DFT results

formula & space group & system & method & remark & highest-frequency Γ mode without LO–TO splitting [cm⁻¹] & experimental value \\
\hline
MgSc$_{2}$HfO$_{6}$ & R$\bar{3}$, No. 148 & - & r2SCAN & without LO-TO splitting & 665 & - \\
Cu$_{2}$CdPbTe$_{4}$ & I$\bar{4}$2m, No. 121 & - & MACE-MPA-0 (machine-learned potential) & without LO-TO splitting & 155 & - \\
TaSbO$_{5}$ & P4/n, No. 85 & - & r2SCAN+D3(BJ) & without LO-TO splitting & 913 & - \\
ordered Mg$_{0.5}$Cd$_{0.5}$S$_{0.25}$Te$_{0.75}$ & Cm, No. 8 & - & HSEsol & without LO-TO splitting & 290 & - \\
B$_{5}$PAs$_{2}$Sb$_{2}$ & Imm2, No. 44 & - & r2SCAN & without LO-TO splitting & 714 & - \\
BaAs & P$\bar{6}$m2, No. 187 & - & r2SCAN & without LO-TO splitting & 190 & - \\
Mg$_{2}$BeO$_{3}$ & Cc, No. 9 & - & HSE06 & without LO-TO splitting & 708 & - \\
Si$_{4}$C$_{3}$Ge & I$\bar{4}$2m, No. 121 & under 2.5 GPa & PBEsol & without LO-TO splitting & 753 & - \\
NbMoPd & P4/nmm, No. 129 & - & HSE06 & without LO-TO splitting & 283 & - \\
ZnTe & P6422 & +2.25% shear strain between [0001] and [1-100] & PET-OMAD-S (machine-learned potential) & without LO-TO splitting & 205 & unstrained ZnTe (zinc blende, F-43m): highest zone-centre phonon 177 cm⁻¹ (single crystal, 300 K, off-resonance Raman) \\
BF$_{2}$ & P2$_{1}$/c, No. 14 & under 2 GPa & HSE06+D3 & doubtful: it relaxed to a cell whose proportions differ from the given one's by over 8%; without LO-TO splitting & 1439 & - \\
chalcopyrite MgSnP$_{2}$ & - & ε_[110] = +3.6%, uniaxial & PBEsol & without LO-TO splitting & 349 & - \\
ordered ZrTiGe$_{0.5}$Si$_{0.5}$ & P4mm, No. 99 & -1% (001) biaxial strain & HISS & without LO-TO splitting & 368 & - \\
ordered Hg$_{0.25}$Zn$_{0.75}$S$_{0.75}$Te$_{0.25}$ & P3m1, No. 156 & - & Stillinger-Weber (force field) & without LO-TO splitting & 443 & - \\
C2H3CuClN & P21/m & - & rVV10 & without LO-TO splitting & 3030 & - \\
Ti$_{4}$AlSn & C2/m, No. 12 & - & PBEsol & without LO-TO splitting & 309 & - \\
Sn2Ge3 & R-3m & - & PBEsol & without LO-TO splitting & 259 & - \\
CuScCl$_{4}$ & I$\bar{4}$, No. 82 & - & PBEsol & without LO-TO splitting & 369 & - \\
FeNi4 & Immm & -1.5% biaxial strain in the (100) plane & EAM (force field) & without LO-TO splitting & 453 & - \\
MgSiO$_{3}$ & Ibam, No. 72 & +2.25% shear, axes [001] and [010] & r2SCAN & without LO-TO splitting & 1123 & unstrained MgSiO3 (R-3): highest zone-centre phonon 802 cm⁻¹ (powder, 293 K, Raman spectroscopy) \\
CdPb$_{2}$S$_{3}$ & Immm, No. 71 & -0.8% (001) biaxial strain & PBEsol & without LO-TO splitting & 236 & - \\
PtNi$_{7}$ & Fm$\bar{3}$m, No. 225 & - & EAM (force field) & without LO-TO splitting & 310 & - \\
Ni3Sn-type Mn$_{3}$Sn & - & - & HSE06 & without LO-TO splitting & 218 & - \\
WSi$_{3}$C$_{4}$ & Amm2, No. 38 & -4.5% (001) biaxial strain & MACE-MPA-0 (machine-learned potential) & without LO-TO splitting & 767 & - \\